Computed values

Compound & Symmetry & System & Functional & Remark & Result & experiment \\
\hline
NiCo2S4 & Fd-3m & As substituting for S, 6.25% As & DFT-PBE & - & DOS near E$_F$ (about ±0.4 eV) 0.512 states/eV per atom & - \\
trigonal cesium antimony chloride & P321 & Va$_{Cs}^{×}$ center (site 2 of 2), supercell size: 28 atoms & DFT-PBE & doubtful: the moment doesn't fit the electron count, so bands are partly filled on this k-mesh & net spin magnetic moment per cell 0.561 μ_B; maximum site-projected spin moment 0.061 μ_B & - \\
Sr$_3$CrN$_3$ & P6$_3$/m & Ni$_{Cr}$ center, substituted fraction x = 1/4 & DFT-PBE & - & a-axis lattice constant 7.758 Å; unit cell dimension c 5.276 Å; avg. dopant–NN distance (3 neighbors) 1.885 Å; relative change in volume per atom -1.305 % & - \\
Cd$_2$AsCl(11$\bar{2}$0) surface & P3m1 & 4.5-Å-thick slab & RPBE & - & EA 3.41 eV & - \\
CoPdAs(100) surface & Pnma & 13.0-Å-thick slab & DFT-PBE & - & surface formation energy 1.37 J/m² & - \\
CsKSnCl$_6$ & F$\bar{4}$3m & - & DFT-PBEsol & doubtful: the cell and its end members may not have kept one structure & formation energy referenced to the Fm$\bar{3}$m phases of Cs$_2$SnCl$_6$ and K$_2$SnCl$_6$ 3.889 meV per atom & - \\
hexagonal close-packed titanium(0001) surface & - & 4.6-Å-thick slab & SCAN & - & vacuum work function 4.35 eV & work function = 4.45 eV ((0001) face) \\
Ga2Al2SiO8 & C2/m & - & PBE+D3 & - & computed bandgap energy 3.15 eV & - \\
CdBe4S3Se2 & R3m & neutral Be-on-S antisite (site 1 of 3), 40-atom cell, from the pure elements & DFT-PBEsol & - & defect formation enthalpy ΔH$_f$ 6.99 eV & - \\
copper disulfide & Pa$\bar{3}$ & Mn$_{Cu}$ center, substituted fraction x = 1/8 & PET-OMat-S (machine-learned potential) & - & substitution energy -1.40 eV & - \\
zinc-blende GaP & F-43m & - & GFN1-xTB (tight binding) & - & Voigt-Reuss-Hill Poisson ratio ν$_{VRH}$ 0.273; v$_L$ (polycrystal) 5.655 km s⁻¹; polycrystalline transverse sound velocity 3.159 km s⁻¹; Debye temperature derived from elastic moduli 370.6 K & Poisson's ratio = 0.31 (single crystal), longitudinal speed of sound = 6.32 km/s (298 K), transverse speed of sound = 3.75 km/s, Debye temperature = 468 K (zincblende) \\
Si$_2$CGe(11$\bar{2}$0) surface & P3m1 & 3.4-Å-thick slab & DFT (LDA) & doubtful: it includes the strain energy of another functional's geometry & surface formation energy 0.58 J/m² & - \\
alpha-V2O5 & Pmmn & (010) surface, 5.8 Å film & PBE+U & - & ionisation energy 6.59 eV & - \\
Sn$_4$As$_3$ & R$\bar{3}$m & Cd$_{Sn}$ center (3-fold site), substituted fraction x = 1/16 & PW91 & doubtful: the average over energy may be far from the value at the Fermi level itself, and can even change the other way & DOS near E$_F$ (about ±0.4 eV) 0.367 states/eV per atom & - \\
2H-tungsten diselenide & - & Bi$_{Se}$ center, substituted fraction x = 1/16 & DFT-r2SCAN & doubtful: it includes the strain energy of another functional's geometry & substitution energy 2.62 eV & - \\
MnFe$_6$(100) surface & C2/m & 4.4-Å-thick slab & BLYP & doubtful: it includes the strain energy of another functional's geometry & surface formation energy 2.16 J/m² & - \\